First-principles data

r2SCAN+rVV10 gives thallous tungstate (space group C222_1) a cell volume per atom of 18.9 Å³ per atom.
r2SCAN+rVV10 gives SrSn2Bi (space group R-3m) a ΔEf of -0.46 eV atom⁻¹.
r2SCAN gives cubic perovskite strontium tin oxide a cell volume per atom of 13.4 Å³ per atom. Experiment gives SrSnO3 (Pnma) a volume of 13.13 Å³/atom (diffraction).
r2SCAN predicts that the (311) surface plane of Ti2RuCu (space group P4/mmm) has a WF of 3.75 eV.